Ga$_\text{Si}$ (site 1 of 2) in tr6-CaSi$_2$ (sublattice concentration 1/16) was studied in PET-OMat-S (machine-learned potential), where its substitution energy equals -0.14 eV.

The (100) surface of Ge5Si in I-4m2 (8.1 Å film, hydrogen-capped) was studied in SevenNet-l3i5 (machine-learned potential), where its E$_{surf}$ with the bulk solid and H$_2$ molecules as reference states equals 0.399 J m⁻².

lautite (CuAsS) in Pnma was studied in SevenNet-0 (machine-learned potential), where its formation energy from the elements equals -0.18 eV per atom. As measured, CuAsS (Pnma) has a formation enthalpy of -64.11 kJ/mol (298 K, EMF with Cu+ solid electrolyte).

Within DFT-PBEsol, Zr$_\text{Y}$ in Al1 O3 Y1 in Imma, no. 74 (sublattice concentration 1/8) is found to have a net μ$_{spin}$ per cell of 1 μ_B.

Vac$_\text{Cr}^{×}$ (6-fold site) in a sheet of Al1 Cl4 Cr3 O4 (24-atom supercell, elemental reference states) was studied in DFT-PBE (remark: doubtful: it includes the strain energy of another functional's geometry), where its E$_{form}$ equals 4.66 eV.

the (010) As2 Ga3 Sb1 surface in Cc, no. 9 (7.1 Å thick layer) was studied in DFT-PBEsol, where its IP equals 4.82 eV.

the (11$\bar{2}$0) Pb1 Th1 surface in R$\bar{3}$m, no. 166 (7.0 Å thick layer) was studied in r²SCAN+SOC, where its computed energy gap equals 0.00 eV.

Within DFT-r2SCAN, the (10$\bar{1}$1) Fe1 Ni1 surface in R$\bar{3}$m, no. 166 (8.5 Å thick layer) (remark: doubtful: it includes the strain energy of another functional's geometry) is found to have a surface energy per unit area of 2.30 J m⁻².

O$_\text{F}$ in F6 Zn1 Zr1 in Fm$\bar{3}$m, no. 225 (4.17% O doping) was studied in DFT-r2SCAN, where its unit-cell edge length a equals 8.065 angstrom, its average nearest-neighbor distance at the 2-coordinate dopant site equals 2.017 angstrom and its relative change in volume per atom equals 0.387 %.

Within PBE+D3(BJ), Hf2ZrSe4Te2 in C2/m is found to have a density of states within about 0.2 eV of the Fermi energy of 0.175 states/eV per atom.

Ca3 O4 Sr1 in R$\bar{3}$m, no. 166 was studied in SevenNet-l3i5 (machine-learned potential), where its C44 equals 65.00 GPa.

Within DFT-PBEsol, the (11$\bar{2}$0) Pt1 Ru1 surface in P$\bar{6}$m2, no. 187 (6.8 Å thick layer) is found to have a surface energy per unit area of 2.75 J m⁻².

Within rev-vdW-DF2, I$_\text{Te}$ (next to 3 W) in Ta1 Te4 W1 in P$\bar{6}$m2, no. 187 (6.25% I doping) (remark: doubtful: the cells may differ in a second way, such as a distortion that only some of them made, so their differences needn't come from the stated change) is found to have a unit-cell edge length a of 3.606 angstrom, a c lattice constant of 13.84 angstrom, an average nearest-neighbor distance at the 3-coordinate dopant site of 2.774 angstrom and a relative change in volume per atom of -0.809 %.

The (100) surface of rutile VO2 in P42/mnm (9.1 Å film) was studied in DFT-PBEsol, where its density of states within about 0.2 eV of the Fermi energy equals 0.415 states/eV per atom, its DOS spin polarization near E$_F$ equals 90.53 % and its largest local magnetic moment (spin contribution) equals 1.315 μ_B.

Within PET-OMat-S+D3(BJ) (machine-learned potential), Cd1 Hg5 S6 in P31m, no. 157 is found to have a Hill shear modulus of 15.30 GPa, a Young's modulus (Voigt–Reuss–Hill average) of 42.07 GPa, a highest Γ-point phonon frequency of the simulation cell of 284.8 cm⁻¹, a mixing energy relative to CdS and HgS in the P63mc structure of 1.503 meV per atom, a Hill-averaged Poisson ratio of 0.375 and an isotropic aggregate V$_P$ of 3.304 km/s.

the (100) In2 S1 Te1 surface in Pmn2$_1$, no. 31 (8.4 Å thick layer) was studied in revTPSS (remark: doubtful: it includes the strain energy of another functional's geometry), where its surface energy per unit area equals 0.26 J m⁻².

Within DFT-PBEsol, a slab cut parallel to the (101) plane of Bi2 O2 Te1 (around 8 Å in thickness, indices relative to the ordered structure's axes) is found to have an IP of 4.18 eV.

As1 Ga2 In2 P3 in Fmm2, no. 42 was studied in PET-OMat-S (machine-learned potential), where its highest Γ-point phonon frequency of the simulation cell equals 333.9 cm⁻¹ and its mixing energy relative to InGaAs$_2$ and InGaP$_2$ in the P$\bar{4}$m2 structure equals 4.058 meV per atom.

Mo1 N6 Ti5 in C2/m, no. 12 was studied in DFT-r2SCAN, where its atomic volume equals 9.6 Å³/atom.

Ga$_\text{Mg}^{×}$ in Ga1 Mg1 N1 in P4/nmm, no. 129 (24-atom supercell, elemental reference states) was studied in DFT-PBEsol, where its E$_{form}$ equals 1.61 eV.

3R-NbSe$_2$ in R3m, no. 160 was studied in PBE+D3(BJ), where its atomic volume equals 20.9 Å³/atom. Experimentally, NbSe2 (R3m) has a volume of 21.62 Å³/atom (diffraction).

A sheet of Hf2ZrS3Se3 was studied in WC (remark: doubtful), where its IP equals 5.81 eV.

the (110) Nb1 P1 surface in I4$_1$md, no. 109 (5.9 Å thick layer) was studied in DFT-PBE, where its workfunction equals 3.89 eV.

the (010) Al1 N3 Sc2 surface in C2/c, no. 15 (13.9 Å thick layer) was studied in vdW-DF-cx (remark: doubtful: it includes the strain energy of another functional's geometry), where its surface energy per unit area equals 3.04 J m⁻².

A 2D sheet of CdI2-type HfSe$_2$ (2-layer stack) was studied in PBE+D3(BJ), where its energy of cleavage equals 0.46 J m⁻².

Within PBE+D3(BJ), a neutral Mo interstitial in W2MoReS8 in Pmm2 (24-atom cell, from the pure elements) is found to have an E$_{form}$ of 1.76 eV.

Within DFT-PBE, O$_\text{i}^{×}$ in Co3 Ni1 Si8 in I4/mmm, no. 139 (24-atom supercell, elemental reference states) is found to have an E$_{form}$ of -0.57 eV.

Within DFT-PBE, a slab cut parallel to the (001) plane of O4 Ti1 Zr1 (~8 Å slab cut parallel to the {001} planes of the tetragonal parent structure) is found to have a computed lowest direct bandgap of 2.453 eV.

Nb1 O10 P2 Ta1 in P4mm, no. 99 was studied in SevenNet-l3i5+D3(BJ) (machine-learned potential), where its atomic volume equals 12.2 Å³/atom.

Within DFT-PBEsol, a 2D sheet of Hf3 S2 Se6 Zr1 is found to have an electron affinity of 5.16 eV.

Within PET-OMat-S (machine-learned potential), KYAl8 in C2/m is found to have a wavenumber of the lowest-lying optical phonon at the Brillouin zone centre (negative if imaginary) of 72.00 cm⁻¹.

F3 Hg1 Rb1 in Pm$\bar{3}$m, no. 221 was studied in RPBE, where its isotropic aggregate V$_P$ equals 3.686 km/s, its speed of sound (shear waves, polycrystal) equals 1.720 km/s and its Debye temperature Θ$_D$ from the average sound velocity equals 211.6 K.